Simulation summary

Crystal & Space group & measured & Theory & Remark & Result \\
\hline
strontium cerium oxide & R3c & - & r2SCAN & - & calculated electronic band gap 2.6 eV \\
K4U5O15(TeO3)2 & P-1 & - & strained cells' levels (r2SCAN, without spin-orbit coupling) & - & deformation potential Ξ of the conduction band 0.5 eV \\
strontium scandium selenide (SrSc2Se4) & Fd-3m & - & a model fitted to full electron-phonon transport (PBEsol, on bands fitted to HSE06's, with spin-orbit coupling) & - & optimal orientation-averaged p-type S²σ from a model fitted to full e-ph matrix elements 4.0 μW/(cm K²) \\
ScZrPt6 intermetallic & P4/mmm & - & r2SCAN & - & Fermi velocity (RMS average) 4.32 10⁵ m/s; intraband plasma frequency for a-axis polarisation 3.59 eV; ωp (E ∥ b) 3.59 eV; plasma frequency ωp along c 3.28 eV \\
Tl2CdSiTe4 & I-42m & - & r2SCAN+rVV10 & - & net magnetic moment μ 0.0 μB/atom \\
ScRu4Ga3 intermetallic & Pmmm & - & r2SCAN & - & volumetric mass density 9.65 g/cm3; formation energy with respect to competing phases 25 meV/atom; E_coh 5.14 eV per atom; DOS at the Fermi level 0.60 per eV per atom \\
lead zirconium oxide (PbZrO4) & P2_12_12 & - & r2SCAN & - & average volume per atom 13 Å³/atom \\
holmium gallium sulfide (Ho5GaS4) & I4/m & - & r2SCAN & - & ΔEf -2.0 eV per atom \\
strontium gallium iridium oxide (Sr2GaIrO6) & C2/m & - & r2SCAN & - & volumetric mass density 7.43 g/cm3; formation energy with respect to competing phases 17 meV/atom; E_coh 5.20 eV per atom; DOS at the Fermi level 0.28 per eV per atom \\
Ca3Se2S & Cc & - & r2SCAN+rVV10 & - & K0 38 GPa \\
ilmenite-type MgGeO3 & R-3 & - & an optimally tuned hybrid (PBE-based) & - & tuned amount of Fock exchange in the short range 28.9 %; ⟨r²⟩ − ⟨r⟩² of the Wannier function used for tuning 0.86 Å² \\
InGa7O12 & P-1 & - & r2SCANh & - & average volume per atom 11 Å³/atom \\
Bi2Ti4O11 & C2/c & - & r2SCANh & - & ε_inf 5.61; min ω_opt(Γ) 48 cm-1; highest Γ-point phonon frequency including LO–TO splitting 977 cm-1 \\
scandium gallium phosphide (Sc2GaP) & Cmcm & - & Boltzmann equation in the hybrid HSE06 & without scattering by electrons; metallic, and in good metals electrons carry most of the heat; the lattice part leaves out scattering by electrons, so may be too high & ratio of maximum to minimum directional lattice thermal conductivity at 300 K from the Boltzmann transport equation with HSE06 2.95; lowest directional lattice thermal conductivity at 300 K from the Boltzmann transport equation with HSE06 5.11 W/(m K); average lattice thermal conductivity at 300 K from the Boltzmann transport equation (HSE06) 11.02 W/(m K) \\
zircon-type LuVO4 & I41/amd & volume 12.80 Å³/atom (298 K, diffraction) & HSE06 & - & average volume per atom 13 Å³/atom \\
RaTe3O8 & P4_2/m & - & r2SCAN & - & ε∞ (r2SCAN) 4.76 \\